Simulation summary

Cu2 In1 O4 Sc1 (C2/m, #12) | GGA-PBEsol | electron band mass 0.51 mₑ
C1 Hf5 O4 (R-3m, #166) | MACE-MPA-0 (machine-learned potential) | enthalpy of formation -2.2 eV per atom
Rh1 Ru2 (Cmcm, #63), -2% biaxial strain in the (100) plane | r²SCAN | mean density of states in a window of roughly ±0.2 eV centred on E_F 0.790 states/eV per atom | elastic strain energy 23.81 meV per atom | average of the two in-plane principal stresses (tension taken as positive) -14.14 GPa
Cu2 Ni1 Ru1 (P4/mmm, #123) | revPBE | calculated electronic band gap 0.0 eV
O2 Si1 (P6322, #182) | PBE+D3(BJ) (remark: doubtful: it includes the strain energy of another functional's geometry) | enthalpy of formation -2.8 eV per atom [expt.: O2 Si1 (alpha quartz, P3121): formation enthalpy -910.94 kJ/mol, or -3.1471 eV/atom]
Cu9 Ni1 Pt2 (P4/mmm, #123), -3% biaxial strain in the (110) plane | EAM (force field) | elastic strain energy 19.41 meV per atom | average of the two in-plane principal stresses (tension taken as positive) -9.086 GPa
Mg2 Ni3 P1 (R-3m, #166), +0.5% uniaxial strain along [0001] | GGA-PBE | mean lateral strain ε_lat -0.129 %
Ti5Si3 (P63/mcm) | GGA-PBE (remark: doubtful: the average over energy may be far from the value at the Fermi level itself, and can even change the other way) | mean density of states in a window of roughly ±0.4 eV centred on E_F 0.724 states/eV per atom
As1 Br2 Pb2 Rb1 (P-6m2, #187) | rev-vdW-DF2 | bulk modulus B 28 GPa
Cd2 Mg1 O4 Zn1 (Pm, #6) | GGA-PBEsol | a-axis lattice constant 5.276 Å | unit cell dimension b 3.408 Å | unit-cell edge length c 6.130 Å | D_calc 5.702 g/cc | avg. NN distance r_NN 2.023 Å | cell angle beta (conventional cell) 90.04 degrees
Cd1 Pb1 S1 Se1 (P4/mmm, #123) | LDA | mean density of states in a window of roughly ±0.2 eV centred on E_F 0.163 states/eV per atom | average band velocity magnitude at E_F 6.371 10⁵ m/s
MgZnSe2 (P63mc) | PBE0@PBE | calculated electronic band gap 3.5 eV
Ag1 In1 Te2 (P-4m2, #115) | PBE+D3(BJ) | wavenumber of the lowest-lying optical phonon at the Brillouin zone centre (negative if imaginary) 25.60 cm⁻¹
MgSiN2 (P-6m2) | GGA-PBEsol | calculated minimum vertical band gap 0.645 eV [expt.: MgSiN2 (Pna21): smallest direct gap 6.35 eV (film, optical transmittance)]
ordered PtGe0.5Si0.5 (Pmc21, #26), -1.6% uniaxial strain along [100] | GGA-PBEsol | mean density of states in a window of roughly ±0.2 eV centred on E_F 0.235 states/eV per atom | elastic strain energy 1.714 meV per atom | axial stress under uniaxial loading (tensile positive) -2.051 GPa
Ge2 O6 Si1 Zr1 (Pmm2, #25) | r²SCAN | D_calc 4.854 g/cc | avg. NN distance r_NN 1.850 Å | a-axis lattice constant 3.849 Å | unit cell dimension b 7.172 Å | unit-cell edge length c 4.468 Å | mean distance d_avg of the 5 nearest atoms from the Si site 1.787 Å